| crystal | space group | case | functional | remark | top zone-centre optical mode [1/cm] | lab value |
|---|---|---|---|---|---|---|
| BAl4N2As3 | I-4m2 | - | HSE06 hybrid DFT | without LO-TO splitting | 650 | - |
| tetragonal Y₂ScInN₄ | No. 139 | - | DFT (PBEsol) | without LO-TO splitting | 522 | - |
| Ti4C2SSe | P-6m2 | - | HSE06 hybrid DFT | without LO-TO splitting | 612 | - |
| rhombohedral FrLuSe₂ | No. 166 | +1.6% (101̄0) biaxial strain, out-of-plane dimension fixed | r2SCAN meta-GGA | without LO-TO splitting | 165 | - |
| tetragonal FeCo₂Sb | No. 139 | (001)-plane biaxial strain: -1% | DFT (PBEsol) | without LO-TO splitting | 244 | - |
| monoclinic Mg₂V₂O₇ | No. 12 | - | PET-MAD-S 1.6 (machine-learned potential) | without LO-TO splitting | 896 | - |
| cubic AgIBr₆ | No. 225 | - | DFT-LDA | without LO-TO splitting | 191 | - |
| monoclinic Ag₆AsPS₈ | No. 6 | - | CHGNet 0.3.0 (machine-learned potential) | without LO-TO splitting | 377 | - |
| Ba2MgO3 | P-3m1 | - | DFT (PBEsol) | without LO-TO splitting | 473 | - |
| rhombohedral Mg₅SSeTe₃ | No. 160 | +1.6% strain applied along the [0001] axis | DFT (PBEsol) | without LO-TO splitting | 359 | - |
| trigonal HfSnS₂Te₂ | No. 156 | +3% strain applied along the [112̄0] axis | rVV10 | without LO-TO splitting | 270 | - |
| orthorhombic AgTlTe | No. 63 | - | MACE-MPA-0 (machine-learned potential) | doubtful: it relaxed to a cell whose proportions differ from the given one's by over 8%; without LO-TO splitting | 95 | - |
| orthorhombic Al₂Se₃ | No. 44 | - | DFT (PBEsol) | without LO-TO splitting | 409 | - |
| cubic SrSiO₃ | No. 221 | - | B3PW91 | without LO-TO splitting | 632 | - |
| CsI | Fm-3m | - | DFT (PBEsol) | without LO-TO splitting | 61 | CsI (Pm-3m): highest zone-centre phonon = 63.71 cm⁻¹ (measured phonon dispersion) |
| orthorhombic Be₂Cd₃STe₄ | No. 44 | at 4 GPa | r2SCAN meta-GGA | without LO-TO splitting | 564 | - |